Calculated properties

Formula, Space group, Case, Functional, Remark, Result, experiment
CsSn2Br5, Fmmm, "neutral Sn-site vacancy (V_Sn), supercell of 32 atoms", PBEsol+D3, -, computed largest energy gap near the Fermi level 1.626 eV; computed highest occupied to lowest unoccupied eigenvalue gap 0.930 eV, "undoped CsSn2Br5 (I4/mcm): optical gap 3.3 eV (powder, diffuse reflectance)"
Ba4PtO6, R-3c, "neutral O-site vacancy (V_O), supercell of 44 atoms", HSE06, -, computed largest energy gap near the Fermi level 3.155 eV; computed highest occupied to lowest unoccupied eigenvalue gap 3.155 eV, -
Ta4Co5Sb5, I-4, "Ni substituting for Co (7-fold site), 1 in 10", BEEF-vdW, -, computed largest energy gap near the Fermi level 1.014 eV; computed highest occupied to lowest unoccupied eigenvalue gap 0.000 eV, -
LiTiNO, Pmmn, "neutral Ti on the Li site (Ti_Li), supercell of 32 atoms", HSE06, -, computed largest energy gap near the Fermi level 1.324 eV; computed highest occupied to lowest unoccupied eigenvalue gap 0.000 eV, -
GeSi2, P6_3/mmc, "P-on-Si substitution (P_Si) (next to 4 Si), site fraction 1/24", HSE06, -, computed largest energy gap near the Fermi level 0.289 eV; computed highest occupied to lowest unoccupied eigenvalue gap 0.000 eV; total spin magnetic moment of the cell 1 μ_B; maximum local spin moment 0.040 μ_B, -
Sc2CrSbO8, Cmmm, "Hf substituting for Sc, 1 in 8", HSE06, doubtful, computed largest energy gap near the Fermi level 0.893 eV, -
SnSi5C6, C222, "N-on-C substitution (N_C) (next to 4 Si), site fraction 1/12", r2SCAN, -, computed largest energy gap near the Fermi level 1.717 eV; computed highest occupied to lowest unoccupied eigenvalue gap 0.000 eV, -
BeHg6Te7, R3, "Ga-on-Hg substitution (Ga_Hg) (site 1 of 2), site fraction 1/12", SOGGA11, -, computed largest energy gap near the Fermi level 0.620 eV; computed highest occupied to lowest unoccupied eigenvalue gap 0.000 eV, -